First-principles data

Ga₃AlBAs₅ [Cm], (010) surface plane, d_slab = 7.7 Å by WC (remark: doubtful: it includes the strain energy of another functional's geometry) -> surface energy 0.66 J/m²
Cd₂Hg₂STe₃ [Cm], (010) surface plane, d_slab = 9.0 Å by r2SCAN -> ionization energy 5.49 eV
TaZn2Al5 [C2/m], Ni substituting for Zn, 25% Ni by PBEsol -> density of states within about 0.4 eV of the Fermi level 0.368 states/eV per atom
MgHg₂Zn₂Se₅ [I4̄m2], Be atom occupying a Mg lattice site, 1-in-5 replacement by r2SCAN -> substitution energy 1.17 eV
YSc₂In₃N₆ [Cm], neutral Sc vacancy defect (site 1 of 2), 24-atom host supercell by PBEsol (remark: doubtful: the moment doesn't fit the electron count, so bands are partly filled on this k-mesh) -> theoretical widest gap near the Fermi level 0.912 eV, theoretical gap between filled and empty levels 0.000 eV
minium (Pb₃O₄) by r2SCAN+rVV10 -> formation energy -1.20 eV per atom; vs experimental value: formation enthalpy -718.6 kJ/mol, or -1.064 eV/atom (298 K, Kubaschewski thermochemical tables)
Hf₂Te₃ [P2₁/m], (010) surface plane, d_slab = 9.7 Å by SG4 -> work function 4.23 eV
Ca2MgZn3 [P63/mmc], Cd substituting for Mg, 1 in 6 by rev-vdW-DF2 (remark: doubtful: it includes the strain energy of another functional's geometry) -> substitution energy -0.34 eV
Ta2WMo2 [Fmm2], neutral Ta vacancy (next to 4 Mo and 4 Ta), 35-atom cell, from the pure elements by PET-OMat-S (machine-learned potential) -> formation energy 3.59 eV
Cs₄BeP₂ [R3̄m] by HISS+SOC -> theoretical smallest direct gap 2.179 eV, hole mass (harmonic mean over directions) 1.278 m_e
SnGeN₂ [Ima2], Sb atom occupying a Sn lattice site, 1-in-8 replacement by PBEsol -> lattice constant a 5.619 Å, lattice constant b 7.681 Å, lattice constant c 5.086 Å, mean distance from the doped site to its 3 nearest neighbours 2.213 Å, change in volume per atom -0.479 %
AgCuCdSiTe₄ [I4̄] by DD-r2SCANH -> theoretical widest gap near the Fermi level 1.184 eV, theoretical gap between filled and empty levels 1.184 eV
MoCo₃Si₅ [I4̄m2], neutral Mo-on-Si antisite defect (site 3 of 3), 36 atoms per supercell, pure elements as reference by PBEsol -> formation energy 1.51 eV
RuB [P-6m2], V substituting for Ru, 1 in 18 by PBEsol -> density of states within about 0.4 eV of the Fermi level 0.353 states/eV per atom
Rb₃TlTa₂S₂Br₁₀ [Pmm2] by DD-r2SCANH -> theoretical band gap 3.60 eV
NbNi2, (001) film, about 11 Å thick (on the ordered crystal's own axes), with Ti for the outermost Nb by HSE06 -> density of states within about 0.2 eV of the Fermi level 0.442 states/eV per atom
PbSe [P6₃/mmc] by optB86b-vdW -> theoretical band gap 0.00 eV; vs experimental value: PbSe (halite, Fm-3m): band gap 0.27 eV
CaMg3Mo4O16 [C2] by HSE06 -> theoretical band gap 4.04 eV
CsRbNa₂Se₂ [P4mm], neutral Na-on-Rb antisite defect, 24-atom host supercell by r2SCAN0 -> theoretical widest gap near the Fermi level 3.676 eV, theoretical gap between filled and empty levels 3.676 eV
Be2Si2AsP3 [Pm] by SevenNet-0 (machine-learned potential) -> volume 17.2 Å³ per atom
CoNiZn₂ [Fm3̄m] by PET-OMat-S (machine-learned potential) -> volume 11.9 Å³ per atom
BeZn₂Te₃ [P3m1], (112̄0) surface plane, d_slab = 6.3 Å by r2SCAN -> electron affinity 3.73 eV
TiMoS₄ [Cm], atomically thin sheet, layer count 1 by HSE06+D3(BJ) (remark: doubtful: this k-mesh is coarse for a metal) -> electron affinity 6.06 eV
ScCuB [Cmcm], (100) surface, 3.4 Å film by HSE06 -> density of states within about 0.2 eV of the Fermi level 0.840 states/eV per atom
Pd₃ZnIn₂ [P4/mmm], (101) surface plane, d_slab = 9.0 Å by r2SCAN -> mean distance to the nearest neighbour 2.663 Å, distance between the film's outermost nuclei 8.165 Å, shortest distance between two atoms 2.540 Å
MgAg₂SiTe₄ [I4̄2m] by PBEsol (remark: doubtful) -> mean electronic relative permittivity 10.23, long-wavelength refractive index (mean over directions) 3.198
Hf₂ZrPd₉ [P4/mmm], neutral Pd vacancy defect (site 4 of 4), 24-atom host supercell by r2SCAN+SOC (remark: doubtful: the average over energy may be far from the value at the Fermi level itself, and can even change the other way) -> density of states within about 0.4 eV of the Fermi level 0.414 states/eV per atom
Sc₄C₂SbP [P6̄m2], neutral native Sb interstitial, 32-atom host supercell by HSE06 -> density of states within about 0.4 eV of the Fermi level 0.159 states/eV per atom
Y₃AlN [Pm3̄m], In atom occupying an Al lattice site, 1-in-8 replacement by OFR2 -> density of states within about 0.4 eV of the Fermi level 0.393 states/eV per atom
Cr3Si-type Mo₃Al, Fe atom occupying a Mo lattice site, 8.33% Fe-doped by r2SCAN -> density of states within about 0.4 eV of the Fermi level 0.536 states/eV per atom
LiCrSe2 [P-3m1], (10-10) surface, 9.5 Å film by MS0 -> largest spin moment on one atom 3.024 μB
ErPd₂Si₂ [I4/mmm], (100) surface plane, d_slab = 8.2 Å by PBEsol -> mean distance to the nearest neighbour 2.502 Å, distance between the film's outermost nuclei 6.389 Å, shortest distance between two atoms 2.339 Å